DFT results

According to CAM-B3LYP, cesium selenide [Fm-3m, cubic] has a calculated band gap of 5.1 eV. At the LDA level, PdAu<sub>2</sub>In [P4/mmm, tetragonal] shows a calculated band gap of 0.0 eV. At the N12 level, 1T-platinum ditelluride shows a calculated band gap of 0.0 eV. Experimentally, PtTe2 (1T monolayer, P-3m1) has a band gap of 0.51 eV (monolayer, film, scanning tunneling spectroscopy). At the r2SCAN+SOC level, BaSrCuO<sub>2</sub>Se [I4/mmm, tetragonal] shows a calculated band gap of 0.0 eV.